rev-vdW-DF2 predicts that a (110) slab of cubic NbC [F$\bar{4}$3m, No. 216] (8.6 Å film) has a density of states within about 0.2 eV of the Fermi level of 0.408 states/eV per atom. GLLB-SC gives a sheet of Ga4Se3S [Cm] (2 layers) an electron effective mass of 0.25 m_e. PET-MAD-S 1.6 (machine-learned potential) predicts that Zr2TiWSi8 [C222] has a volume of 15.0 Å³/atom. PBEsol predicts that N at the O position ($\mathrm{N_{O}}$) (next to 1 Cd and 3 Ga) in rhombohedral Cd$_2$InGa$_3$O$_8$ [R$\bar{3}$m, No. 166] (1 in 16) has a net spin moment of the cell of 0.998 μB and a largest spin moment on one atom of 0.425 μB. PBEsol predicts that the (001) surface of rock-salt TaC [Fm-3m] (17.9 Å film) (remark: doubtful: it includes the strain energy of another functional's geometry) has a surface energy of 1.85 J/m2. When TaC (phase not stated) is measured, the mean surface energy is 1.29 J/m² (1373 K). PBE+D3(BJ) gives a 2D sheet of monoclinic BiSbSeTe$_2$ [C2/m, No. 12] (1 layer) an ionization potential of 5.10 eV. PBE predicts that a 2D sheet of HfZrSeS$_3$O$_2$ (under -2% of biaxial strain in its plane) (remark: doubtful) has an ionization potential of 5.01 eV. PET-MAD-S 1.6 (machine-learned potential) predicts that monoclinic InAl$_2$N$_3$ [Cm, No. 8] has a formation energy of -1.09 eV/atom. PBE predicts that a (10$\bar{1}$0) slab of hexagonal MoC [P6$_3$/mmc, No. 194] (7.6 Å film) has a mean distance to the nearest neighbour of 2.134 Å, a distance between the film's outermost nuclei of 6.178 Å and a shortest distance between two atoms of 2.086 Å. PBE gives a (010) slab of monoclinic ScAlGaN$_3$ [C2/c, No. 15] (9.3 Å film) a calculated band gap of 1.48 eV. rSCAN predicts that Ga at the Ge position ($\mathrm{Ga_{Ge}}$) in tetragonal ordered Ge$_{0.2}$Si$_{0.8}$C [I$\bar{4}$, No. 82] (1 in 4) has a calculated widest gap near the Fermi level of 1.879 eV and a calculated gap between filled and empty levels of 0.000 eV. r2SCAN+D3(BJ) gives a 2D sheet of tetragonal Ge$_2$CO$_2$ [I$\bar{4}$m2, No. 119] (1 layer) (remark: doubtful) a hole mass (harmonic mean over directions) of 0.627 m_e. r2SCAN gives the (100) surface of SiWO4 [Cmmm] (6.4 Å film) an ionization potential of 5.04 eV. HSE06@PBE predicts that the (010) surface of ZrO2 [Pca21] (5.1 Å film) has a calculated band gap of 5.02 eV. In the lab, bulk ZrO2 (P21/c) shows a band gap of 5.5 eV. PBEsol predicts that monoclinic SiGeN$_2$O [P2$_1$, No. 4] has a volume of 12.9 Å³/atom. optB88-vdW predicts that Fe substituting for Co in CoPtSi4 [R-3m] (1 in 4) (remark: doubtful: it includes the strain energy of another functional's geometry) has a substitution energy of 0.24 eV. PBE gives a (100) slab of orthorhombic SnSi$_4$CGe$_4$ [Imm2, No. 44] (5.7 Å film) a density of states within about 0.2 eV of the Fermi level of 0.333 states/eV per atom. PBE predicts that N at the C position ($\mathrm{N_{C}}$) in zincblende SnC (25% N) has a calculated gap between filled and empty levels of 0.000 eV. PBE+D2 predicts that a 2D sheet of Ge$_3$H (with Br for the outermost H) has an electron affinity of 5.14 eV. LDA gives a 2D sheet of rhombohedral NbS$_2$ [R$\bar{3}$m, No. 166] (2 layers) a work function of 5.58 eV. PBE gives a (11$\bar{2}$0) slab of rhombohedral AgInS$_2$ [R$\bar{3}$m, No. 166] (3.8 Å film) a surface energy of 0.05 J/m2. HSE06 gives the (11-20) hexagonal GaVC2 surface [P63mc, No. 186] (6.6 Å thick layer) a calculated smallest direct gap of 1.378 eV. PBE predicts that the (11-20) surface of CdZn4Se5 [R3m] (6.1 Å film) has an electron affinity of 3.63 eV. LDA (VWN) predicts that a slab cut parallel to the (111) plane of Co (about 14 Å thick, with Ni for the outermost Co) has a magnetic moment of 1.36 μB/atom.